Calculated properties

[r2SCANh] orthorhombic ordered In₀.₆Ga₀.₄As (#44), on the lattice of In3Ga2P5: theoretical smallest direct gap = 1.419 eV
[LDA] trigonal HfV₃S₃Se₅ (#156), on the lattice of HfSn3S3Se5: net moment = 0.28 μB/atom
[PET-OMAD-S+D3(BJ) (machine-learned potential)] rhombohedral Ba₄MgTe₅ (#166) (remark: without LO-TO splitting): top optical phonon = 211 cm-1
[PBEsol] orthorhombic Ag₂In₃Sn (#42): volume = 22.0 Å³/atom
[r²SCAN] tetragonal YPt₅Al₂ (#139): bulk modulus = 190 GPa
[r²SCAN] tetragonal Zr₂CoAl₈ (#123): lattice constant a = 4.092 Å, lattice constant c = 10.74 Å, density = 4.221 g/cm³, mean distance to the nearest neighbour = 2.670 Å
[HSE06] zinc blende lithium iodide: volume = 32.8 Å³/atom; vs lab value: LiI (Fm-3m): volume = 27.00 Å³/atom (diffraction)
[AM05] monoclinic AlGa₂P₂Sb (#8) (remark: doubtful): hole mass (harmonic mean over directions) = 0.187 m_e